tetragonal Cu2AgIr (space group P4/mmm)
functional: hybrid DFT (HSE06)
atomic volume: 13.9 Å³/atom

cubic Al6CuAg (space group Fm-3m)
functional: PET-OMAD-S (machine-learned potential)
polycrystalline longitudinal elastic wave velocity v_l: 5.634 km/s
transverse wave speed c_T in a polycrystalline solid: 2.788 km/s
θ_D from the mean sound velocity: 374.9 K

rhombohedral Hg5S2Se2Te (space group R3m)
functional: PET-MAD-S 1.6 (machine-learned potential)
atomic volume: 29.4 Å³/atom

zinc-blende aluminum antimonide, under biaxial strain of +2.4% in the (110) plane, other dimensions fixed
functional: TASK
theoretical E_gap: 2.05 eV
experiment: unstrained AlSb (F-43m): band gap 1.6 eV